DFT results

W3MoS4O4 [Pm, No. 6], -2% [100] uniaxial strain by rVV10 → mean atomic volume 15.0 Å³/atom
kesterite Cu2CdGeS4 [I-4] by DFT-PBEsol → mean atomic volume 19.4 Å³/atom [experiment: Cu2CdGeS4 (Pmn21): volume 19.85 Å³/atom (diffraction)]
RhNiMg2 [P4/mmm, No. 123] by OFR2 → mean atomic volume 14.0 Å³/atom
Ga3AlPAs3 [P3m1], +2% biaxial strain in the (0001) plane by PET-OMat-S+D3(BJ) (machine-learned potential) → mean atomic volume 22.9 Å³/atom
Y2ZnIn [P4/mmm] by MS0 → mean atomic volume 24.4 Å³/atom
rock-salt ScN [Fm-3m], -3% biaxial strain in the (110) plane by DFT-HSE06 → mean atomic volume 10.8 Å³/atom [experiment: unstrained ScN (Fm-3m): volume 11.46 Å³/atom (diffraction)]
Zr4Nb4Al3Ga [Amm2, No. 38] by PET-OMAD-S (machine-learned potential) → mean atomic volume 19.0 Å³/atom
TaNbMo8 [Cmmm] by MACE-MPA-0 (machine-learned potential) → mean atomic volume 16.1 Å³/atom
RuRh3 [Pmmm, No. 47] by DFT-r2SCAN → mean atomic volume 13.7 Å³/atom
ScHfTi2C4 [P2/m] by DFT-PBEsol → mean atomic volume 11.0 Å³/atom
TiNbAu [P-3m1, No. 164] by DFT-PBEsol → mean atomic volume 16.5 Å³/atom
half-Heusler HfPtGe, +2.4% [001] uniaxial strain by DFT-PBEsol → mean atomic volume 19.0 Å³/atom